Simulation summary

At the SevenNet-0 (machine-learned potential) level, MnFePd [P3m1] (remark: not the ground state) shows an average volume per atom of 12.7 Å3/atom.

According to DFT-r2SCAN, Sn2GeSi [R3m] (at 1 GPa) has an average volume per atom of 27.5 Å3/atom.

At the DFT-PBEsol level, ordered ZnS0.5Se0.5 [P-4m2] shows an average volume per atom of 20.7 Å3/atom.

According to PET-MAD-S 1.6 (machine-learned potential), AlBN2 [P3m1] (-3% uniaxial strain along [11-20]) has an average volume per atom of 8.1 Å3/atom.

According to PET-OMAD-S (machine-learned potential), alpha-pentatantalum trisilicide (-1% biaxial strain in the (110) plane) has an average volume per atom of 15.4 Å3/atom. In the lab, unstrained Ta5Si3 (I4/mcm) shows a volume of 15.44 Å³/atom (diffraction).

According to SevenNet-l3i5 (machine-learned potential), RbCuMnS2 [I-4m2] (-1% biaxial strain in the (100) plane) has an average volume per atom of 21.8 Å3/atom.

According to GFN1-xTB (tight binding), hexagonal diamond tin has an average volume per atom of 34.5 Å3/atom. Experiment gives Sn (I41/amd) a volume of 27.05 Å³/atom (diffraction).

At the PET-OMAD-S (machine-learned potential) level, GeGaSbS4 [I-4m2] shows an average volume per atom of 20.2 Å3/atom.

At the MACE-MPA-0 (machine-learned potential) level, wurtzite aluminum antimonide [P63mc] (at 0.5 GPa) shows an average volume per atom of 29.7 Å3/atom. When AlSb (F-43m) at ambient pressure is measured, the volume is 28.86 Å³/atom (diffraction).

At the DFT-r2SCAN level, CaGa2H2 [P-3m1] shows an average volume per atom of 14.3 Å3/atom.

According to DFT-PBE, ordered MnSe0.5Te0.5 [P-6m2] (-2.4% biaxial strain in the (0001) plane) has an average volume per atom of 20.5 Å3/atom.

According to DFT-PBEsol, Y2Sc2AlN5 [Cm] has an average volume per atom of 12.1 Å3/atom.

According to DFT-PBE, tetragonal zirconia (-1.5% biaxial strain in the (001) plane) has an average volume per atom of 11.3 Å3/atom. In experiments on unstrained ZrO2 (P42/nmc), the volume is 11.16 Å³/atom (diffraction).

According to DFT (LDA), SrGa4 [I4/mmm] has an average volume per atom of 19.7 Å3/atom. In the lab, it shows a volume of 21.19 Å³/atom (diffraction).

At the CHGNet 0.3.0 (machine-learned potential) level, ordered Ge0.5Si0.5O2 [I-4] shows an average volume per atom of 15.9 Å3/atom.

According to DFT-PBEsol, WPO5 [Pnma] (-1% uniaxial strain along [010]) has an average volume per atom of 14.1 Å3/atom. When unstrained WPO5 (Pna21) is measured, the volume is 13.67 Å³/atom (diffraction).

According to PET-OMat-S (machine-learned potential), Ag6SiMoO8 [R3] (+1.5% biaxial strain in the (10-10) plane) has an average volume per atom of 16.0 Å3/atom.

At the rev-vdW-DF2 level, Al2B2N3P [Pmm2] shows an average volume per atom of 11.8 Å3/atom.

According to revPBE, TiSi3O8 [P2/m] has an average volume per atom of 8.8 Å3/atom.

At the PET-OMat-S (machine-learned potential) level, MoCrC2 [P63/mmc] (+0.5% biaxial strain in the (0001) plane) shows an average volume per atom of 9.4 Å3/atom.

According to PET-MAD-S 1.6 (machine-learned potential), Sn3N4 (tin nitride) [I-43d] has an average volume per atom of 15.0 Å3/atom.

At the DFT-PBE level, CoAgAl2 [P4/mmm] (at 6 GPa) shows an average volume per atom of 13.5 Å3/atom.

At the PET-MAD-S 1.6 (machine-learned potential) level, LiZrZn2 [Fm-3m] (at 2 GPa) shows an average volume per atom of 15.9 Å3/atom.

According to DFT-r2SCAN, double perovskite Cs2AgInF6 [Fm-3m] (+1.5% uniaxial strain along [001]) has an average volume per atom of 18.7 Å3/atom.

According to EAM (force field), AlAg [C2/m] (+0.5% biaxial strain in the (100) plane) has an average volume per atom of 16.8 Å3/atom. When unstrained AlAg (R-3m) is measured, the volume is 17.18 Å³/atom (diffraction).

According to PET-MAD-S 1.6 (machine-learned potential), 18H-silicon carbide (+2% biaxial strain in the (11-20) plane) has an average volume per atom of 10.7 Å3/atom. Measurements on unstrained SiC (24-layer polytype, R3m) find a volume of 10.37 Å³/atom (diffraction).

According to DFT-PBE, TbFeP2 [P4/nmm] has an average volume per atom of 16.5 Å3/atom.

According to PET-MAD-S 1.6 (machine-learned potential), HfZr3CN3 [R3m] (-1.2% biaxial strain in the (0001) plane) has an average volume per atom of 12.1 Å3/atom.

According to DFT-PBE, zinc-blende Sn0.5Ge0.5 has an average volume per atom of 29.9 Å3/atom.

At the PBE+D3(BJ) level, aurivilliusite (Hg2OI) (+0.8% uniaxial strain along [100]) shows an average volume per atom of 25.7 Å3/atom. As measured, unstrained Hg2OI (C2/c) has a volume of 25.21 Å³/atom (diffraction).

According to DFT-PBEsol, ordered Hf0.25Ti0.75O2 [Cmmm] (+3% biaxial strain in the (100) plane) has an average volume per atom of 11.4 Å3/atom.

According to EAM (force field), CoAuCu [P3m1] has an average volume per atom of 13.6 Å3/atom.